Computed values

| Formula | Space group | System | lab value | Theory | Remark | Magnetization M [μB/atom] |
|---|---|---|---|---|---|---|
| monoclinic WNiO4 | - | ↑↓↑↓ spin stacking of (001) planes | - | vdW-DF | - | 0.00 |
| hexagonal FeCu | P-6m2 | -2% isotropic strain within the (10-10) plane | unstrained FeCu (alloy, Fm-3m): saturation moment per atom 1.162 μB (0 K, saturation magnetization) | DFT-r2SCAN | - | 1.39 |
| rhombohedral FeBi2ScO6 | R3 | under uniaxial strain of +1.5% in the [0001] direction | - | SCAN | not the ground state | 0.50 |
| LaCoP3 | C2/m | - | - | DFT-PBEsol | - | 0.11 |
| trigonal CrLiPBr | P3m1 | +4.5% isotropic strain within the (0001) plane | - | DFT-PBEsol | - | 0.75 |
| monoclinic NbCrTe4 | P2/m | - | - | DFT (LDA) | - | 0.37 |
| Mn3Fe2RuAs3 | Amm2 | +1.6% uniaxial strain along [100] | - | DFT-PBE | - | 1.39 |
| monoclinic VTiNb2O8 | Cm | -2.4% isotropic strain within the (001) plane | - | DFT-HSE06 | - | 0.17 |
| CoPtCu2 | P2/m | - | - | r2SCAN+rVV10 | - | 0.55 |
| trigonal VI2 | P-3m1 | - | - | LDA (VWN) | - | 1.00 |
| monoclinic NiCoFe2B4 | Pm | -1% isotropic strain within the (001) plane | - | DFT-PBE | - | 0.18 |
| tetragonal ZnCoCs6Cl10 | I-42m | - | - | SCAN | - | 0.17 |